Simulation summary

We ran MACE-MPA-0 (machine-learned potential) on Li2RhGaO4 (P-3m1) and found that its volume is 11.9 Å³ per atom.
When Nb$_2$CAs MAX phase (No. 194) ((0001)-plane biaxial strain: +2.4%) is calculated with DFT (r2SCAN), the density of states within about 0.2 eV of the Fermi level is 0.318 states/eV per atom, the energy relative to the unstrained cell is 17.68 meV/atom and the mean in-plane stress, positive in tension is 8.127 GPa.
We ran DFT (PBE) on SnSi3Ge4 (P-4m2) (+0.8% uniaxial strain along [001]) and found that its volume is 23.8 Å³ per atom.
When Ga2PAs (Pm) is calculated with DFT (LDA), the hole mass (harmonic mean over directions) is 0.149 m_e.
We ran DFT (PBEsol) on LaScO$_3$ (No. 164) and found that its density is 5.730 g/cm³, its mean distance to the nearest neighbour is 2.215 Å, its lattice constant a is 3.680 Å, its lattice constant c is 11.46 Å and its mean distance from the Sc site to its 4 nearest neighbours is 2.135 Å. In experiments on LaScO3 (perovskite, Pnma), the density is 5.786 g/cm³ (from unit-cell volume).
When PbFCl-type BaFBr (+2.4% strain applied along the [110] axis) is calculated with hybrid DFT (HSE06), the computed band gap is 6.09 eV. Measurements on unstrained BaFBr (P4/nmm) find a band gap of 8.3 eV (excitation spectrum threshold).
When NbH (I4/mmm) (-1.5% biaxial strain in the (001) plane) is calculated with DFT (r2SCAN), the computed band gap is 0.00 eV.
We ran DFT (PBE) on Fe$_3$Al (No. 225) and found that its net moment is 1.52 μB per atom. As measured, it has a saturation moment per atom of 1.3 μB.